Simulation summary

Li12Bi4SO11 in Amm2 by PBE+D3(BJ) -> density of states within about 0.4 eV of the Fermi level 0.207 states/eV per atom
V12AlSn3 in Pmmm, +2.25% biaxial strain in the (100) plane by SCAN -> density of states within about 0.4 eV of the Fermi level 1.134 states/eV per atom
Ga3B3N5As in P3m1, no. 156, at 2 GPa by DFT (LDA) -> density of states within about 0.4 eV of the Fermi level 0.120 states/eV per atom
VSi5C6 in P3m1, spins alternating (10-10) planes by DFT (LDA) -> density of states within about 0.4 eV of the Fermi level 0.185 states/eV per atom, largest spin moment on one atom 0.000 μB
Fe3Co4Mn5 in Pmmm, no. 47 by DFT-PBE (remark: doubtful) -> density of states within about 0.4 eV of the Fermi level 1.172 states/eV per atom, spin polarisation near the Fermi level 9.89 %, largest spin moment on one atom 2.290 μB
VO2 (vanadium dioxide) in Pmc2_1, no. 26, at 3 GPa by DFT-PBE (remark: not the ground state; doubtful: the cells may differ in a second way, such as a distortion that only some of them made, so their differences needn't come from the stated change) -> density of states within about 0.4 eV of the Fermi level 0.706 states/eV per atom, spin polarisation near the Fermi level 5.58 %, largest spin moment on one atom 0.718 μB
Li3V3S5Se in Cm, +0.75% biaxial strain in the (001) plane by DFT-PBEsol -> density of states within about 0.4 eV of the Fermi level 0.501 states/eV per atom, energy relative to the unstrained cell 0.771 meV/atom, mean in-plane stress, positive in tension 1.141 GPa
C7Si5 in P3m1, no. 156 by DFT (LDA) -> density of states within about 0.4 eV of the Fermi level 0.183 states/eV per atom
CoNi in Imma, no. 74 by DFT-PBEsol -> density of states within about 0.4 eV of the Fermi level 1.187 states/eV per atom, spin polarisation near the Fermi level -67.90 %, largest spin moment on one atom 1.634 μB, energy relative to the R-3m order -0.512 meV/atom [measured: CoNi (alloy, Fm-3m): ordered moment 1.8 μB (for Co, neutron diffuse scattering)]
Y3Ni13B2 in P6/mmm by DFT-PBEsol -> density of states within about 0.4 eV of the Fermi level 0.776 states/eV per atom, spin polarisation near the Fermi level -11.36 %, largest spin moment on one atom 0.191 μB
Ta4FeS8 in F-43m, no. 216 by DFT-r2SCAN -> density of states within about 0.4 eV of the Fermi level 0.513 states/eV per atom, spin polarisation near the Fermi level -48.54 %, largest spin moment on one atom 3.355 μB
MnFePtNi5 in Immm, no. 71 by DFT-PBE -> density of states within about 0.4 eV of the Fermi level 0.821 states/eV per atom, spin polarisation near the Fermi level -27.32 %, largest spin moment on one atom 3.436 μB, energy relative to the Amm2 order 0.266 meV/atom
LaThRu6B4 in P6/mmm, -3% biaxial strain in the (10-10) plane by DFT (LDA) -> density of states within about 0.4 eV of the Fermi level 0.714 states/eV per atom
ordered Fe2As0.5P0.5 in P4mm, no. 99, +2.4% equibiaxial strain in (001), other strain components zero by DFT-PBEsol -> density of states within about 0.4 eV of the Fermi level 1.010 states/eV per atom, largest spin moment on one atom 2.192 μB, mean in-plane stress, positive in tension 7.880 GPa
B2 MnHg by DFT-PBE -> density of states within about 0.4 eV of the Fermi level 0.612 states/eV per atom, highest zone-centre vibration of the computed cell 156.2 cm⁻¹, largest spin moment on one atom 3.819 μB [measured: ordered moment 3.7 μB (powder, for Mn, neutron diffraction)]
Ge3Si5C5Sn3 in P3m1, +2% uniaxial strain along [1-100], other dimensions held by rev-vdW-DF2 -> density of states within about 0.4 eV of the Fermi level 0.147 states/eV per atom, energy relative to the unstrained cell 2.766 meV/atom, uniaxial stress, positive in tension 3.117 GPa
WV3Se7Te in P3m1, no. 156 by DFT (LDA) -> density of states within about 0.4 eV of the Fermi level 0.549 states/eV per atom, spin polarisation near the Fermi level -11.95 %, largest spin moment on one atom 0.562 μB
Pd4Au3Ag2Cd3 in P-3m1, no. 164, in the Pd4Au3Ag2In3 lattice by DFT-PBEsol -> density of states within about 0.4 eV of the Fermi level 0.333 states/eV per atom
Sb2PI in P3m1, at 1.5 GPa by PBE+D3(BJ) -> density of states within about 0.4 eV of the Fermi level 0.416 states/eV per atom
LuBa2Cu3O6 in P4/mmm, +2.4% uniaxial strain along [001] by SCAN (remark: doubtful) -> density of states within about 0.4 eV of the Fermi level 0.227 states/eV per atom
Nb4C3Si MAX phase by revPBE -> density of states within about 0.4 eV of the Fermi level 0.435 states/eV per atom
Ag5Pb2O6 in P-31m, no. 162, sheared by +6.75% between the [0001] and [11-20] axes by TPSS -> density of states within about 0.4 eV of the Fermi level 0.102 states/eV per atom
PdNiAg2 in Pmmm, no. 47, (010)-layered antiferromagnetic order by DFT-PBE (remark: doubtful) -> density of states within about 0.4 eV of the Fermi level 0.944 states/eV per atom
Ti3NbCo12 in Cmmm, no. 65 by LAK -> density of states within about 0.4 eV of the Fermi level 0.875 states/eV per atom
Nb2WMoS8 in Pmm2, no. 25, +1% axial strain in the [100] direction by PBE+D3(BJ) (remark: doubtful) -> density of states within about 0.4 eV of the Fermi level 0.441 states/eV per atom
ZrNbO4 in Pmc2_1, no. 26 by WC (remark: doubtful) -> density of states within about 0.4 eV of the Fermi level 0.434 states/eV per atom
NbW3SSe7 in P3m1, no. 156, -1% axial strain in the [1-100] direction by PBE+D3(BJ) -> density of states within about 0.4 eV of the Fermi level 0.221 states/eV per atom, energy relative to the unstrained cell 1.173 meV/atom, uniaxial stress, positive in tension -1.801 GPa
HfZrNb2O8 in Pm, no. 6 by DFT-PBE (remark: doubtful) -> density of states within about 0.4 eV of the Fermi level 0.420 states/eV per atom
ScTaNi2Ga2 in Pmc2_1, no. 26, in the ScTaPt2Ga2 lattice by DFT-PBEsol -> density of states within about 0.4 eV of the Fermi level 0.787 states/eV per atom
FePt3 in P4/mmm, no. 123 by PW91 -> density of states within about 0.4 eV of the Fermi level 0.995 states/eV per atom, largest spin moment on one atom 3.162 μB [measured: FePt3 (phase not stated): ordered moment 3.3 μB (for Fe)]
TaNb6N7 in R-3, no. 148, at 9 GPa by DFT-PBEsol -> density of states within about 0.4 eV of the Fermi level 0.407 states/eV per atom
Y3Pt2Ga9 in Immm, no. 71, +0.5% equibiaxial strain in (100) by DFT-PBE -> density of states within about 0.4 eV of the Fermi level 0.336 states/eV per atom, energy relative to the unstrained cell 0.391 meV/atom, mean in-plane stress, positive in tension 0.829 GPa